Calculations on Al4P3As in Pm (-0.75% biaxial strain in the (100) plane) with PBEsol yield a calculated lowest direct band-gap energy E_dir of 1.297 eV.
With HSE06@PBE, we obtain for t-Se (-1% uniaxial strain along [0001]) a calculated lowest direct band-gap energy E_dir of 1.194 eV. In experiments on unstrained Se (P3221), the smallest direct gap is 1.95 eV (at an unstated temperature).
Calculations on GaAl2N3 in C222 (at 7.5 GPa) with r2SCAN yield a calculated lowest direct band-gap energy E_dir of 4.035 eV. In the lab, GaAl2N3 (alloy, P63mc) shows a band gap of 4.87 eV (film, optical transmittance and reflectance).
With HSE06@PBE, we obtain for SnSi5C6 in P3m1 a calculated lowest direct band-gap energy E_dir of 3.350 eV.
With HSE06@PBE, we obtain for PbTeO3 in P21/m (+2% uniaxial strain along [010]) a calculated lowest direct band-gap energy E_dir of 3.425 eV.
With PBEsol, we obtain for ordered W0.5Mo0.5Te2 in P-6m2 a calculated lowest direct band-gap energy E_dir of 0.917 eV.
With GLLB-SC, we obtain for NaBiHf2O6 in R3 (at 4 GPa) a calculated lowest direct band-gap energy E_dir of 5.258 eV.
With HSE06@PBE, we obtain for GaAl3P4 in Cm a calculated lowest direct band-gap energy E_dir of 2.643 eV.
Calculations on GeSiO4 in Cmmm (+4.5% shear strain between [001] and [010]) with GW (G0W0 from PBE) yield a calculated lowest direct band-gap energy E_dir of 5.012 eV.
With PBEsol, we obtain for SrLu2SnO6 in R32 a calculated lowest direct band-gap energy E_dir of 0.869 eV.
With HSE03, we obtain for SrHCl in P63/mmc a calculated lowest direct band-gap energy E_dir of 4.558 eV.
With PBEsol0, we obtain for ScCuS2 in P3m1 a calculated lowest direct band-gap energy E_dir of 3.337 eV. Measurements on it find a smallest direct gap of 2.3 eV (optical absorption).
Calculations on Sn2GeSiO8 in Cmmm with PBEsol yield a calculated lowest direct band-gap energy E_dir of 1.397 eV.
Calculations on ordered W0.25Mo0.75Te2 in Pmm2 (+2% biaxial strain in the (010) plane) with LDA yield a calculated lowest direct band-gap energy E_dir of 0.821 eV.
Calculations on spinel Hf3N4 with r2SCAN yield a calculated lowest direct band-gap energy E_dir of 1.471 eV. As measured, Hf3N4 (I-43d) has a band gap of 2.05 eV (soft X-ray absorption and emission spectroscopy).
Calculations on BaSrTi2O6 in Amm2 (+2.4% biaxial strain in the (001) plane, other dimensions held) with HSE06 yield a calculated lowest direct band-gap energy E_dir of 3.859 eV. As measured, BaSrTi2O6 (alloy, Pm-3m) has a smallest direct gap of 3.96 eV (film, optical transmittance).
With LDA, we obtain for GeSc4Te7 in P-3m1 a calculated lowest direct band-gap energy E_dir of 1.005 eV.
With SCAN, we obtain for AlInGa2O6 in P-3m1 a calculated lowest direct band-gap energy E_dir of 2.793 eV.
With GLLB-SC, we obtain for a two-dimensional structure of ZrSSe (-0.8% biaxial strain in its plane) a calculated lowest direct band-gap energy E_dir of 2.117 eV.
Calculations on a two-dimensional structure of BiSbS3 with PBE yield a calculated lowest direct band-gap energy E_dir of 1.271 eV.
With HSE06@PBE, we obtain for H2NbBiO6 in R-3 a calculated lowest direct band-gap energy E_dir of 2.765 eV.
With HSE06@PBE, we obtain for ordered HfS1.5Se0.5 in P-3m1 a calculated lowest direct band-gap energy E_dir of 2.328 eV.
With LDA, we obtain for rhombohedral BaTiO3 in R3m a calculated lowest direct band-gap energy E_dir of 2.312 eV. In the lab, BaTiO3 (tetragonal, P4mm) shows a smallest direct gap of 3.13 eV (single crystal, 298 K, from k^2 extrapolation, optical absorption edge).
With LDA (VWN), we obtain for SnSb2Te4 in R-3m (remark: doubtful: the gap is so narrow that the bands may be crossed or inverted) a calculated lowest direct band-gap energy E_dir of 0.051 eV.